| formula | space group | system | measured | theory | remark | result |
|---|---|---|---|---|---|---|
| ordered K3CuI0.5Br1.5 | C2 | at the lattice parameters of K6Au2IBr3 | - | DFT-r2SCAN | - | lowest zone-centre optic mode frequency (negative when imaginary) 44.29 cm⁻¹ |
| SrPdH6 | R-3m | at the lattice parameters of SrNiH6 | - | DFT-r2SCAN | - | static relative permittivity 11.4 |
| CdCN2 | R-3m | +1.5% axial strain in the [11-20] direction | - | optB86b-vdW | - | strain energy per atom 0.586 meV per atom; longitudinal stress in uniaxial tension (+) or compression (−) 1.142 GPa |
| NaFeSe3 | R-3 | - | - | LDA+U | - | computed VBM–CBM gap 0.00 eV |
| La2YGa | P4/mmm | - | - | DFT (LDA) | doubtful | DOS within ~0.2 eV of EF 1.138 states/eV per atom |
| Ca4Cl3FAt4 | I-42m | - | - | rev-vdW-DF2 | - | volume per atom 30.2 Å³/atom |
| BeOsSi | I4mm | - | - | DFT-HSE06 | - | computed VBM–CBM gap 1.22 eV |
| GaAl2N3 | I4/mmm | under an applied pressure of 20 GPa | - | DFT-r2SCAN | - | volume per atom 8.1 Å³/atom |
| CsBi2F7 | Cmmm | +1.5% axial strain in the [001] direction | - | DFT-HSE06 | - | computed VBM–CBM gap 4.80 eV |
| NaPd3B | P6/mmm | - | - | PET-OMAD-S (machine-learned potential) | - | ΔEf -0.31 eV per atom |
| Ba2PbF6 | Immm | - | - | DFT-HSE06 | - | computed VBM–CBM gap 6.31 eV |
| ScGaCO | R-3m | - | - | DFT-PBEsol | - | reciprocal of the direction-averaged inverse hole effective mass 0.297 m0; arithmetic mean of the Voigt and Reuss shear moduli 109.3 GPa; aggregate Young's modulus Y (VRH) 271.7 GPa; c11 363.0 GPa; c12 86.40 GPa |
| Mg3Cd3Se2Te4 | P3m1 | - | - | DD-RSH-CAM | - | computed VBM–CBM gap 2.15 eV |
| Sc2RuZn2 | I4/mmm | - | - | PET-OMat-S (machine-learned potential) | without LO-TO splitting | highest phonon wavenumber at q = 0 (without LO–TO splitting) 311 cm⁻¹ |
| BaCu2Sn | R-3m | - | - | DFT-HSE06 | - | DOS within ~0.2 eV of EF 0.249 states/eV per atom; mean magnitude of the group velocity on the Fermi surface 7.590 10⁵ m/s |
| Sc2OS2 | Cmc2_1 | - | - | HISS | - | computed VBM–CBM gap 3.26 eV |
| Sn3Ge2C | I-4m2 | [001] axis strained by +2%, remaining dimensions unchanged | - | DFT-r2SCAN | - | DOS within ~0.2 eV of EF 0.116 states/eV per atom; strain energy per atom 3.225 meV per atom; longitudinal stress in uniaxial tension (+) or compression (−) 2.102 GPa |
| ordered Hf0.5Ti0.5Al3 | P-6m2 | - | - | optB86b-vdW | - | volume per atom 16.4 Å³/atom |
| Mg7ZnGe4 | P-43m | - | - | SevenNet-0 (machine-learned potential) | - | lowest zone-centre optic mode frequency (negative when imaginary) 76.99 cm⁻¹ |
| InGaAl2P4 | Cm | - | - | GFN1-xTB (tight binding) | - | volume per atom 22.7 Å³/atom |
| ordered ZnS0.6Se0.2Te0.2 | Imm2 | - | - | EV93 | - | effective mass of electrons 0.19 m0 |
| ordered CsNa1.5Li0.5P | Pm | - | - | DFT-HSE06 | - | mean bond length at the P site for 6-fold coordination 2.856 Å |
| Sc3MnPb2 | P-3m1 | - | - | MACE-MPA-0 (machine-learned potential) | doubtful: the cell and its end members may not have kept one structure | excess enthalpy over a mechanical mixture of P63/mmc Sc2Pb and P63/mmc Mn2Pb -56.19 meV per atom |
| Ru2GaGe | Fm-3m | - | - | PBEsol+SOC | - | computed VBM–CBM gap 0.00 eV |
| chalcopyrite AgAlS2 | - | under an applied pressure of 1 GPa | AgAlS2 (I-42d) at ambient pressure: volume 20.80 Å³/atom (diffraction) | r2SCAN+D3(BJ) | - | volume per atom 20.6 Å³/atom |
| Ga4Al2P3As3 | P-4m2 | - | - | DD-RSH-CAM | - | computed lowest direct bandgap 2.106 eV |
| ordered BeHg2Te0.5Se2.5 | Cm | - | - | MACE-MPA-0+D3(BJ) (machine-learned potential) | - | volume per atom 25.3 Å³/atom |
| Ag2HSeI | P2_1/m | at the lattice parameters of K2HSeI | - | DFT-r2SCAN | - | static refractive index n(0) averaged over directions 1.948 |
| ordered Cd0.5Hg0.5S0.5Te0.5 | Pmm2 | ε_biax = +0.8% in the (001) plane | - | PBEsol0 | - | computed lowest direct bandgap 1.087 eV |
| SnS2 | Fd-3m | - | - | rVV10 | - | lowest zone-centre optic mode frequency (negative when imaginary) 55.54 cm⁻¹ |
| FrAgCu2Se2 | C2/m | - | - | DFT-r2SCAN | - | unit-cell parameter a 9.930 Å; cell length b 5.346 Å; unit cell dimension c 7.277 Å; ρ 5.297 g cm⁻³; mean nearest-neighbour distance 2.562 Å; conventional unit-cell parameter β 91.46 ° |
| ordered Cd0.5Zn0.5Ga3 | P4/mmm | - | - | DFT-HSE06 | - | lowest zone-centre optic mode frequency (negative when imaginary) 21.81 cm⁻¹ |